HfSiO4 (I41/amd); PBE0; calculated Eg^dir 8.40 eV; calculated electronic band gap Eg with SOC included 8.02 eV; crystallographic density Dx 6.94 g/cm3; energy above the lowest-energy combination of other phases -24 meV atom⁻¹ [experiment: density = 6.97 g/cm³ (zircon type (hafnon), synthetic); HfSiO4 (amorphous): band gap = 6.0 eV]
triclinic Na4MoSe5 (P-1); DFT-r2SCAN; calculated Eg^dir 0.83 eV
Cd4AsPI2 (I-42m); DFT-HSE06; calculated Eg^dir 1.57 eV; calculated electronic band gap Eg with SOC included 1.45 eV
K3LiGe4 (Pnma); DFT-HSE06; calculated Eg^dir 1.66 eV; calculated electronic band gap Eg with SOC included 1.66 eV
monoclinic VO2 (vanadium dioxide) (P21/c); DFT-r2SCAN; calculated Eg^dir 0.13 eV
tetragonal AgInZrTe4 (P4122); r2SCAN+rVV10; calculated Eg^dir 0.44 eV
orthorhombic barium disilicide; DFT-HSE06; calculated Eg^dir 1.34 eV [experiment: BaSi2 (Pnma): smallest direct gap = 1.39 eV (film, 500 nm, 295 K, direct absorption edge from photocurrent spectrum)]
monoclinic K2ReCl2F4 (C2/m); DFT-r2SCAN; calculated Eg^dir 2.06 eV
tetragonal Zn2AuSbO6 (P42/mmc); r2SCAN+rVV10; calculated Eg^dir 1.06 eV
InGaSnO5 (P2/m); DFT-HSE06; calculated Eg^dir 3.26 eV
orthorhombic NbO2 (niobium dioxide) (Immm); r2SCANh; calculated Eg^dir 1.82 eV; crystallographic density Dx 5.24 g/cm3; energy above the lowest-energy combination of other phases 42 meV atom⁻¹ [experiment: NbO2 (I41/a): density = 5.9 g/cm³ (X-ray)]
Cs2SbICl5 (P4/mmm); HSEsol; calculated Eg^dir 0.99 eV; calculated electronic band gap Eg with SOC included 0.80 eV; crystallographic density Dx 3.74 g/cm3; energy above the lowest-energy combination of other phases 19 meV atom⁻¹
K6Os3Nb3O12(BO3)4 (C2/m); DFT-HSE06; calculated Eg^dir 1.90 eV
trigonal K2LiSb3O9 (P-3); DFT-HSE06; calculated Eg^dir 4.25 eV
Be7C2N2 (P-4m2); r2SCAN+rVV10; calculated Eg^dir 2.27 eV
orthorhombic BaS2 (barium disulfide) (Cmce); HSEsol; calculated Eg^dir 3.03 eV; calculated electronic band gap Eg with SOC included 2.90 eV; crystallographic density Dx 3.78 g/cm3; energy above the lowest-energy combination of other phases 61 meV atom⁻¹ [experiment: BaS2 (C2/c): optical gap = 2.7 eV (give or take 0.1, taken as an indirect gap, at room temperature, from a Tauc plot of transmittance, on a polycrystalline film); BaS2 (YbS2 type, C2/c): density = 3.84 g/cm³ (single crystal, X-ray density, X-ray diffraction)]
Zn2Sc2O5 (Pnnm); DFT-r2SCAN; calculated Eg^dir 3.39 eV
EuHfF7 (P21); DFT-HSE06; calculated Eg^dir 5.12 eV
orthorhombic MnInO(AsO4) (Pnma); r2SCAN+U+rVV10; calculated Eg^dir 1.48 eV
orthorhombic MgNiO(BO3) (Pnma); r2SCAN+U; calculated Eg^dir 0.49 eV
orthorhombic MgSc2TaS6 (Imma); r2SCAN+rVV10; calculated Eg^dir 0.50 eV
orthorhombic InGeO (Cmme); DFT-r2SCAN; calculated Eg^dir 0.96 eV
MgMn2Te3 (P4/nmm); DFT-HSE06; calculated Eg^dir 1.13 eV; calculated electronic band gap Eg with SOC included 0.54 eV
monoclinic SeI2O6 (C2/c); DFT-HSE06; calculated Eg^dir 3.25 eV